Computed values

Formula  Symmetry  Method  Total magnetic moment per atom [μB per atom]  observed
double perovskite Ba2FeMoO6  Fm-3m  DFT-r2SCAN  0.4  saturation moment per atom 0.372 μB (polycrystal, 10 K, SQUID magnetometry)
Bi₆SbO₁₂  R-3  DFT-r2SCAN  0.0  -